DFT results

DFT (PBE) gives Ca2RuSnO6 in I4/m (remark: not the ground state) a net magnetic moment μ of 0.2 Bohr magnetons per atom. MACE-MPA-0 (machine-learned potential) predicts that TiNbO4 in I-4m2 has a mean atomic volume of 13 A^3/atom. PET-OMat-S (machine-learned potential) gives CsPbCl3 in Pm-3m (on the lattice of CsPbBr3) a bulk modulus of 10 GPa. Measurements on unstrained CsPbCl3 (3D perovskite, Pnma) find a bulk modulus of 25.4 GPa (single crystal, equation-of-state fit to published single-crystal X-ray data). rev-vdW-DF2 gives SnZnO2 in P4mm an electronic DOS in a window of about ±0.4 eV centered on the Fermi energy of 0.118 states/eV per atom. HSE06@PBE gives a sheet of WSeTe (-1.2% biaxial strain in its plane) an ionisation energy of 4.9 eV. PBE+D3(BJ) gives InSb3Se3Te3 in Cm a mean atomic volume of 28 A^3/atom. EAM (force field) predicts that TiW in P21/m ((001) biaxial strain, ε = +0.5%) (remark: without LO-TO splitting) has a highest Γ-point phonon frequency of 304 cm^-1. GFN1-xTB (tight binding) predicts that GeSi2N4 in Pm ((100) biaxial strain, ε = -2.4%) has a calculated minimum direct band gap of 4.225 eV. DFT (PBEsol) gives tetragonal TaRu ((001) biaxial strain, ε = +1%) an electronic DOS in a window of about ±0.2 eV centered on the Fermi energy of 1.038 states/eV per atom and a mean Fermi speed of 4.615 10⁵ m/s. HSEsol predicts that YTaO4 in P-4m2 (at p = 4 GPa) has a calculated band-gap energy of 3.9 eV. As measured, YTaO4 (phase not stated) has an optical gap of 5.1 eV (undoped, absorption and luminescence spectra). PET-OMat-S (machine-learned potential) predicts that Fe2SSe in C222 has a mean atomic volume of 18 A^3/atom. DFT (PBE) gives NiAuSn8 in C222 (+4.5% [001] uniaxial strain) a mean atomic volume of 26 A^3/atom.